Simulation summary

Formula & Symmetry & Case & Functional & Result & experiment \\
\hline
In3 Sn1 & Pmmn & - & MACE-MPA-0 (machine-learned potential) & mean atomic volume 27.5 Å^3/atom & - \\
Pt2 Sn1 Ta1 Te8 & P2/m & (001) biaxial strain, ε = +1.5% & rev-vdW-DF2 & mean atomic volume 28.2 Å^3/atom & - \\
ordered Ba$_{0.5}$Ca$_{0.5}$TiO$_{3}$ & Amm2 & (001) biaxial strain, ε = +2% & DFT-PBEsol & CBM effective mass 0.85 m₀ & - \\
In3 Na1 P4 Sr1 & P$\bar{4}$3m & (001) biaxial strain, ε = +3% & DFT-HSE06 & calculated electronic band gap 0.71 eV & - \\
Al6 Cu2 Ir1 Mn3 & P2/m & under an applied pressure of 4.5 GPa & DFT-PBE & density of electronic states g(E) within roughly 0.4 eV on either side of the Fermi level 0.468 states/eV per atom; spin polarisation near the Fermi level -23.48 %; maximum local spin moment 2.131 μ_B & - \\
BN & Fmm2 & +4.5% biaxial strain in the (010) plane, other dimensions held & GFN1-xTB (tight binding) & lowest q = 0 optical phonon frequency ν$_{opt}$ (minus sign if imaginary) 663.1 cm-1 & - \\
CsBeCrF6 & P21/m & - & PBE+U & mean atomic volume 16.0 Å^3/atom & - \\
cubic CsPbBr$_{3}$ & Pm$\bar{3}$m & +1.6% axial strain along [111] at fixed cross-section & DFT-PBE & CBM effective mass 0.23 m₀ & - \\
C1 Hf4 P4 & I4/mmm & (001) biaxial strain, ε = -1.2% & DFT-PBEsol & perpendicular strain ε$_{⊥}$ along the (001) normal 1.538 % & - \\
Ag1 Au1 In1 Pd1 & F$\bar{4}$3m & - & MACE-MPA-0 (machine-learned potential) & lowest q = 0 optical phonon frequency ν$_{opt}$ (minus sign if imaginary) 95.31 cm-1 & - \\
Al2NCl & - & sheet & HSE06+D3(BJ) & calculated minimum vertical band gap 3.542 eV & - \\
alpha-MoCl$_{3}$ & - & - & rVV10 & lattice parameter a 6.148 Å; unit-cell edge length b 9.855 Å; unit-cell parameter c 6.303 Å; crystallographic density D$_{x}$ 3.695 g cm⁻³; mean distance to the closest neighbouring atom 2.433 Å; lattice angle β of the conventional cell 107.8 ° & a = 6.112, b = 9.782, c = 6.315 Å (300 K, powder X-ray diffraction, on the paper's own axes), density 3.74 g/cm³ (α) \\